Calculated properties

Compound  Space group  System  Theory  Remark  Result  lab value
KBrF6  R-3  (11-20)-oriented surface, 11.3 Å thick layer  HSE06@PBE  -  ionization energy 9.40 eV  -
Ga2TeSe  P63mc  sheet, 1 layer  PBE+D3(BJ)  -  cleavage energy 0.31 J/m2  -
ordered Hf0.5Zr0.5S1.5Te0.5  P3m1  point defect Ta_{Hf}, sublattice concentration 1/4  vdW-DF  doubtful  density of states within about 0.4 eV of the Fermi level 0.296 states/eV per atom  -
HfSnSe2Te2  Pm  -  PBE+D3(BJ)  -  mean spacing of the layers 6.465 Å  -
PdNiSi2  Pmn21  point defect V_{Si}^× (site 2 of 2), vs. pure elements, 32 atoms/cell  DFT (PBE)  -  formation energy 1.20 eV  -
BaHgPb  C2/m  -  r²SCAN+rVV10  -  calculated band gap 0.00 eV  -
Li2PtSb  F-43m  point defect Pb_{Sb}, sublattice concentration 1/8  DFT (PBE)  -  lattice constant a 6.376 Å; mean distance from the doped site to its 8 nearest neighbours 2.825 Å; change in volume per atom 0.998 %  -
GeO2  P6422  -  rigid-ion Morse (force field)  -  volume 17.1 Å³/atom  GeO2 (P42/mnm): volume = 9.26 Å³/atom (diffraction)
GeTiO3  R-3  -  GLLB-SC  -  hole mass (harmonic mean over directions) 0.569 m_e  -
ordered CdS0.5Se0.5  P3m1  -  DFT (PBEsol)  -  volume 26.5 Å³/atom  -
LaAlGe  I41md  (110) surface, 6.0 Å film  DFT-LDA  -  work function 3.69 eV  -
In2Ga4PSb5  Pm  point defect Cd_{In} (next to 4 Sb), sublattice concentration 1/4  DFT (PBE)  -  substitution energy 0.35 eV  -
GeSi4C  P3m1  point defect V_{Si}^× (site 3 of 4), 24-atom supercell  DFT (PBEsol)  -  density of states within about 0.4 eV of the Fermi level 0.225 states/eV per atom  -
Mg2Zn3Te5  R3m  -  DFT (PBEsol)  -  lattice constant a 4.373 Å; lattice constant c 54.31 Å  -
rock-salt AlN  -  point defect C_{N}, 3.7% C doping  DFT (PBEsol)  -  lattice constant a 4.053 Å; mean distance from the doped site to its 6 nearest neighbours 2.027 Å; change in volume per atom 0.641 %  -
MoPt  Pmma  -  DFT (PBE)  -  volume 15.3 Å³/atom  -